Simulation summary

DFT-HSE06 predicts that ordered BeSn₀.₅Ge₀.₅P₂ (I4̄) has a calculated lowest direct bandgap of 1.875 eV and a reciprocal of the direction-averaged inverse hole effective mass of 0.256 m0. BEEF-vdW predicts that Re substituting for Mn in MnZnGa2 (P4/mmm) (1 in 8) has a density of electronic states g(E) within roughly 0.4 eV on either side of the Fermi level of 0.377 states/eV per atom, a degree of spin polarisation around EF of -3.34 %, a total magnetization of the cell of 2.122 Bohr magnetons and a largest local spin magnetic moment μ_spin of 3.028 Bohr magnetons. DFT-PBEsol predicts that Al2GeTe (I-42d) has a formation energy from the elements of -0.2 eV per atom. DFT-r2SCAN gives a (100)-oriented surface of Ce₂Pd₂Pb (P4/mbm) (slab thickness = 11.7 Å) a density of electronic states g(E) within roughly 0.2 eV on either side of the Fermi level of 3.076 states/eV per atom. DFT-HSE06 gives a (101)-oriented surface of SrYSe₂F (P4/nmm) (slab thickness = 7.8 Å) a calculated band gap Eg of 2.2 eV. PET-OMat-S (machine-learned potential) predicts that Sc₂IrNiPt₂ (C2/m) (remark: doubtful: the cell and its end members may not have kept one structure) has a ΔH_mix relative to Sc₂IrNi₃ (R3̄m) and Sc₂IrPt₃ (R3̄m) of -48.23 meV/atom. HISS gives a thin film exposing the (010) face of AuSn₄ (thickness ≈ 12 Å, Sb substituted for the outermost Sn) a work function Φ of 4.6 eV. DFT-HSE06 gives ordered Zr₀.₅Ti₀.₅As (P6₃mc) a density of electronic states g(E) within roughly 0.4 eV on either side of the Fermi level of 0.333 states/eV per atom. HSEsol predicts that a thin film exposing the (101) face of Rh₅Al (approximately 11 Å thick, {331} in cubic notation, with copper replacing the outermost rhodium) has a calculated band gap Eg of 0.0 eV. DFT-HSE06 predicts that a (010)-oriented surface of ordered Cd₀.₂₅Zn₀.₇₅S (Cm) (slab thickness = 9.6 Å) has a VBM depth below vacuum of 6.7 eV. DFT (LDA) gives a 2D form of MoTe₂ (P6̄m2) (4-layer slab) an electron affinity of 4.2 eV. As measured, MoTe2 (P63/mmc) has an electron affinity of 4.14 eV (film, 5.6 nm, UPS valence edge combined with the Tauc gap). DFT-PBEsol predicts that ordered ZnSe₀.₂Te₀.₈ (I4̄) has a formation energy from the elements of -0.4 eV per atom. DFT-HSE06 predicts that CsVCl6 (F-43m) has a conduction-band effective mass of 3.25 m0. DFT-r2SCAN gives a (110)-oriented surface of AuAgIn (I4mm) (slab thickness = 6.7 Å) (remark: doubtful: it includes the strain energy of another functional's geometry) a surface energy of 0.6 J m⁻². TASK predicts that LiTaO₂ (P6₃/mmc) has a reciprocal of the direction-averaged inverse hole effective mass of 0.660 m0. DFT-PBEsol predicts that a (010)-oriented surface of ordered AlP₀.₂As₀.₂Sb₀.₆ (Imm2) (slab thickness = 4.2 Å) has a surface energy of 0.6 J m⁻². DFT (LDA) predicts that the (110) surface of ScPdAuZn (F-43m) (13.5 Å film) has a density of electronic states g(E) within roughly 0.2 eV on either side of the Fermi level of 0.541 states/eV per atom. DFT-PBEsol predicts that a (101)-oriented surface of Hf₂TiSi₂ (P4/mbm) (slab thickness = 11.3 Å) has a surface energy of 2.6 J m⁻². DFT-r2SCAN predicts that FeRh₄ZnSnPb (I4̄m2) has a cell volume per atom of 15 Å³ per atom. DFT-PBEsol predicts that V₅W₃Pd₄ (I4mm) has a density of 11.98 g/cc, an average nearest-neighbor distance of 2.598 angstrom, an a-axis length of 4.245 angstrom, a c-axis length of 18.95 angstrom, a mean separation ⟨d⟩ between vanadium and its 8 closest neighbors of 2.589 angstrom and a mean separation ⟨d⟩ between tungsten and its 8 closest neighbors of 2.637 angstrom. DFT-r2SCAN gives a (101)-oriented surface of HfTi₂Ge₂ (P4/mbm) (slab thickness = 12.2 Å) an average nearest-neighbor distance of 2.614 angstrom, a separation of the film's two opposite outermost atomic planes of 11.63 angstrom and a smallest interatomic separation of 2.533 angstrom. DFT-HSE06 gives Ta₁₀IrPd (P1̄) a density of electronic states g(E) within roughly 0.4 eV on either side of the Fermi level of 0.520 states/eV per atom, a VRH shear modulus G of 89.47 GPa, a polycrystalline Young's modulus (Hill) of 237.2 GPa, a highest Γ-point phonon frequency of the simulation cell of 196.8 cm^-1, a ΔH_mix relative to Ta₅Pd (C2/m) and Ta₅Ir (C2/m) of -1.362 meV/atom and a Poisson's ratio from the Hill-averaged bulk and shear moduli of 0.326. DFT (LDA) predicts that Se-site Br (Br_Se) (site 1 of 2) in YCu₂BiO₂Se₂ (P4mm) (1-in-8 replacement) (remark: doubtful: it includes the strain energy of another functional's geometry) has a substitution energy of 0.4 eV. DFT-PBEsol gives Mg-site Au (Au_Mg) in orthorhombic MgGeN₂ (Pna2₁) (1-in-8 replacement) (remark: doubtful: the moment doesn't fit the electron count, so bands are partly filled on this k-mesh) a calculated largest energy gap near the Fermi level of 1.366 eV and a calculated E_LUMO − E_HOMO of 0.000 eV. Experimentally, MgGeN2 (Pna21) has a band gap of 4.28 eV (film, optical transmittance). BEEF-vdW predicts that B₄AlSb₂PAs₂ (Imm2) has a reciprocal of the direction-averaged inverse hole effective mass of 0.229 m0 and a ΔH_mix relative to B₄AlP₃As₂ (Imm2) and B₄AlSb₃As₂ (Imm2) of 2.058 meV/atom. DFT-HSE06 gives a (010)-oriented surface of ScAgSnS₃ (Cmcm) (slab thickness = 13.7 Å) a calculated lowest direct bandgap of 2.181 eV. vdW-DF2 gives neutral interstitial Zr (Zrᵢ) in Zr₂Ir₃PtSi₄ (P4̄m2) (30-atom host supercell, chemical potentials taken from the elemental phases) (remark: doubtful: it includes the strain energy of another functional's geometry) a defect formation energy of 6.5 eV. HSEsol+SOC predicts that the (110) surface of WRu2Si (P4/mmm) (6.0 Å film) has a calculated band gap Eg of 0.0 eV. DFT-PBEsol gives a (010)-oriented surface of La₂NiSb (Pnma) (slab thickness = 11.2 Å) a density of electronic states g(E) within roughly 0.2 eV on either side of the Fermi level of 0.889 states/eV per atom. r2SCAN+SOC predicts that Sr-site Lu (Lu_Sr) in SrCuO₂ (Cmcm) (1-in-8 replacement) (remark: doubtful: it includes the strain energy of another functional's geometry) has a substitution energy of -1.3 eV. MACE-MPA-0 (machine-learned potential) gives W₂Nb₂VCr₃C₆ (Pm) a cell volume per atom of 11 Å³ per atom. DFT-PBEsol gives the (10-10) surface of BaRuV2O8 (P-3m1) (9.5 Å film) a calculated band gap Eg of 0.0 eV.